Computed values

Task: estimate the HSE03 result for Al₂ZnO₄ spinel.
Answer: calculated energy gap 5.71 eV

Task: estimate the PBEsol result for ordered ZnS₀.₈Se₀.₂ (I-4m2) (under biaxial strain of -2.4% in the (001) plane).
Answer: calculated energy gap 1.80 eV

Task: estimate the SCAN result for gamma′-NiFe₃N (under 4.5 GPa pressure).
Answer: calculated energy gap 0.00 eV

Q: What does r2SCAN give for MgAgAs-type SnNiHf (ε_[111] = -4.5%, uniaxial)?
A: The calculated energy gap is 0.15 eV.
Measurements on SnNiHf (F-43m) find a band gap of 0.49 eV (roughly, above 200 K, from the activation of conduction, on a single crystal).

Task: estimate the PBE result for GaTlCo₄Re₂ (R-3m) (fixed Mn₂Co₄TlGa cell).
Answer: calculated energy gap 0.00 eV

Q: What does rev-vdW-DF2 give for WZr₂SnSe₈ (P3m1)?
A: The calculated energy gap is 0.00 eV.

Task: estimate the PBE+D3 result for ordered Cd₀.₅Zn₀.₅Se (P-4m2).
Answer: calculated energy gap 0.98 eV
When Cd0.5Zn0.5Se (alloy, F-43m) is measured, the band gap is 2.1 eV (experimental value quoted from Adachi's 2009 compilation).

Q: What does HSE06 give for Ga₄P₂AsSb (Cm)?
A: The calculated energy gap is 1.08 eV.

Task: estimate the PBE+rVV10L result for FeNbSe4 (Cm) (+1% biaxial strain in the (100) plane, other dimensions held).
Answer: calculated energy gap 0.00 eV

Task: estimate the HSE06@PBE result for TaAlBa₂O₆ (Fm-3m) (Fm-3m starting geometry).
Answer: calculated energy gap 5.48 eV

Task: estimate the r2SCAN result for CaCsI₂Br (Pmmm) (under biaxial strain of +1% in the (001) plane).
Answer: calculated energy gap 4.28 eV

Task: estimate the PBE result for cubic Hf₃N₄.
Answer: calculated energy gap 1.03 eV
Experimentally, it has a band gap of 2.05 eV (soft X-ray absorption and emission spectroscopy).

Q: What does HSE06@PBE give for 2H β-GaSe?
A: The calculated energy gap is 1.60 eV.
Experimentally, GaSe (P63/mmc) has a band gap of 1.98 eV (295 K, optical absorption).

Q: What does HSE06@PBE give for NaAsF₄ (R-3m) (fixed NaSbF₄ cell)?
A: The calculated energy gap is 5.22 eV.

Task: estimate the HSE06 result for ordered Sc₀.₅In₀.₅N (P3m1) (under biaxial strain of +3.6% in the (0001) plane, other dimensions fixed).
Answer: calculated energy gap 2.03 eV

Q: What does PBEsol give for LaMnMg2 (P4/mmm) (on the lattice of LaMnAl2)?
A: The calculated energy gap is 0.00 eV.